First-principles data

With OFR2, we obtain for YInCO in P63mc a strong-absorption edge at α = 10 × 10⁴ cm⁻¹ of 2.796 eV, a reflectivity R(λ = 589 nm) of 28.34 %, a refractive index at a wavelength of 589 nm of 3.269, an extinction coefficient k at 589 nm of 0.155, a refractive index at a wavelength of 193 nm of 2.233 and an extinction coefficient k at 193 nm of 1.969.
With r2SCAN+D3(BJ), we obtain for C8H16N2O8S2 in P-1 (at 2 GPa) a cell volume per atom of 8.3 Å³ per atom. Experimentally, C8H16N2O8S2 (P-1) at ambient pressure has a volume of 9.32 Å³/atom (295 K, diffraction).
Calculations on IrSc3Zn2 in I4/mmm, tetragonal with vdW-DF-cx yield a theoretical band gap of 0.00 eV.
Calculations on YScCSe in P63mc with GGA-PBEsol yield a lowest optical phonon frequency at Γ (imaginary shown as negative) of 83.42 cm⁻¹.
Calculations on double perovskite Ba2CdO6W with GGA-PBEsol yield a G_Hill of 57.19 GPa, an E_VRH of 150.2 GPa, a stiffness matrix element C11 of 223.1 GPa, a stiffness matrix element C12 of 89.63 GPa and a stiffness matrix element C44 of 51.58 GPa.
Calculations on C18H10S4 in P-1 (at 2 GPa) with r2SCAN+rVV10 yield a cell volume per atom of 10.6 Å³ per atom.
Calculations on C4PbSi4Sn in Cm, monoclinic with r2SCAN meta-GGA yield a ⟨dNN⟩ (Pb site, 4-fold coordination) of 2.578 Å.
With DFT-LDA, we obtain for NaSbSr in P63/mmc, hexagonal a cell volume per atom of 29.9 Å³ per atom.